Computed values

DFT (PBEsol) predicts that a (0 1 0)-oriented surface of beta-AuSe (7.5 Å film) has an average DOS within approximately ±0.2 eV of the Fermi level of 0.293 states/eV per atom.
PBEsol+D3 predicts that a (11-20)-oriented surface of Ga2InP3 (space group P3m1) (7.9 Å film) has a valence band maximum below the vacuum level of 5.35 eV.
EAM (force field) gives CuPtAl6 (space group P4/mmm) an average volume per atom of 15.2 Å³ per atom.
PW91 gives W3MoSeS5Te2 (space group Pm) (remark: doubtful: it includes the strain energy of another functional's geometry) a formation energy per atom of -0.62 eV per atom.
PET-OMat-S (machine-learned potential) predicts that NiCo5Fe6 (space group Cmmm) has a G_H of 57.16 GPa, an E_VRH of 154.3 GPa, a Poisson's ratio ν_H in the Hill approximation of 0.350, a polycrystalline P-wave velocity of 5.464 km/s, an isotropic aggregate V_S of 2.624 km/s and an elastic-constant Debye temperature T_D of 389.4 K.
WC gives a (0 1 0)-oriented surface of WNbVTaO8 (space group Imm2) (10.2 Å film) a vacuum work function of 4.12 eV.
vdW-DF-cx gives Pd2CaGe2 (space group I4/mmm) (remark: doubtful: it includes the strain energy of another functional's geometry) a formation energy per atom of -0.71 eV per atom.
DFT (PBE) predicts that a (1 1 0)-oriented surface of GaInPt (space group F-43m) (6.6 Å film) has an average nearest-neighbor distance ⟨d_NN⟩ of 2.656 Å, a slab thickness d between the centres of the outermost atoms of 4.924 Å and a closest atom–atom distance of 2.557 Å.
r2SCAN meta-GGA gives a neutral Si vacancy (site 1 of 4) in Pt8Ge3Si5 (space group Pm) (32-atom cell) a mean outward relaxation of the nearest neighbours around the defect of 0.000 Å and a maximum host-atom displacement Δr_max of 0.193 Å.
DFT (PBEsol) gives neutral v_Ni in spinel Ni2GeO4 (28-atom cell, from the pure elements) (remark: doubtful) a ΔE_f of 1.57 eV.
DFT (PBEsol) predicts that ZB InP has a calculated largest energy gap near the Fermi level of 0.570 eV and a calculated energy gap between occupied and unoccupied states of 0.570 eV. In experiments on it, the band gap is 1.35 eV (300 K).
DFT-LDA gives a sheet of beta-GaS (space group P63/mmc) (2 layers) a valence band maximum below the vacuum level of 5.92 eV. Measurements on GaS (P63/mmc) find an ionisation energy of 6.5 eV.
GLLB-SC gives In2SeS (space group R3m) a calculated min. direct gap of 1.171 eV.
DFT (PBE) predicts that a (0 1 0)-oriented surface of Si3GeC2 (space group Cc) (10.1 Å film) (remark: doubtful: so small a gap may close between the k-points) has a calculated band gap of 0.03 eV.
MACE-MPA-0 (machine-learned potential) gives In2Na10Se7S (space group Pm) a formation energy per atom of -1.01 eV per atom.
PET-MAD-S 1.6+D3(BJ) (machine-learned potential) gives As4P3Br3 (space group Cm) a K_0 of 20 GPa.
DFT (PBEsol) predicts that the (110) surface of rock-salt ScN (space group Fm-3m) (6.3 Å film) has an EA of 2.63 eV.
HSE06@PBE gives GaAgSSe (space group Cc) a calculated min. direct gap of 1.607 eV. In experiments on GaAgSSe (alloy, I-42d), the band gap is 2.33 eV (nanostructure, UV-vis absorption edge extrapolation).
DFT (PBE) predicts that TlTi3N (space group Pm-3m) has an a of 4.209 Å. As measured, it has a = 4.191 Å (perovskite).
DFT (PBE) gives a (1 0 0)-oriented surface of MoWGe2Si2 (space group Cmmm) (7.0 Å film) an average nearest-neighbor distance ⟨d_NN⟩ of 2.565 Å, a slab thickness d between the centres of the outermost atoms of 5.022 Å and a closest atom–atom distance of 2.501 Å.
DFT (PBE) gives NbTiCN (space group R3m) (remark: doubtful: it includes the strain energy of another functional's geometry) a formation energy per atom of -1.10 eV per atom.
revPBE gives a (11-20)-oriented surface of CaCN2 (space group R-3m) (5.6 Å film) a valence band maximum below the vacuum level of 3.91 eV.
DFT (PBE) predicts that neutral v_Al (site 5 of 5) in Al5InN6 (space group Cm) (36-atom cell) (remark: doubtful) has a maximum local spin moment of 0.427 μB.
DFT (PBEsol) gives In_Si (6-fold site) in Ge3Si3N8 (space group Imm2) (1 in 6) an a of 5.723 Å, a cell parameter along the b axis of 5.736 Å, a unit-cell parameter c of 8.119 Å, a doped-site bond distance d_avg, averaged over the 6 nearest neighbours of 2.140 Å and a relative change in mean atomic volume of 4.566 %.
r2SCAN meta-GGA gives Mn2CoNiAl2Si2 (space group P-4m2) an average DOS within approximately ±0.4 eV of the Fermi level of 0.303 states/eV per atom.
DFT (PBE) predicts that an ultrathin sheet of MoS2 has an EA of 4.30 eV.
r2SCAN+D3(BJ) predicts that an ultrathin sheet of GaInSeTe (space group R3m) (2 layers) (remark: doubtful) has a valence band maximum below the vacuum level of 4.97 eV.
PBE0@PBE predicts that an ultrathin sheet of gamma-InSe (space group R3m) (1 layer) has an EA of 3.80 eV. When InSe (layered, R3m) is measured, the electron affinity is 4.45 eV (few layers).
optB88-vdW gives Si_P (site 3 of 5) in Al4GaP5 (space group Cm) (1 in 15) (remark: doubtful: it includes the strain energy of another functional's geometry) a ΔE_sub of 2.45 eV.
HSE06@PBE predicts that the (010) surface of SrSnS2 (space group P21/c) (11.7 Å film) has a calculated min. direct gap of 2.308 eV.
DFT (PBE) gives neutral v_Ti in AlNi6Ti (space group P4/mmm) (32-atom cell) a mean outward relaxation of the nearest neighbours around the defect of -0.040 Å and a maximum host-atom displacement Δr_max of 0.056 Å.
r2SCAN meta-GGA predicts that a (0 1 0)-oriented surface of IrTiSi2 (space group Pmc21) (4.7 Å film) has a calculated band gap of 0.00 eV.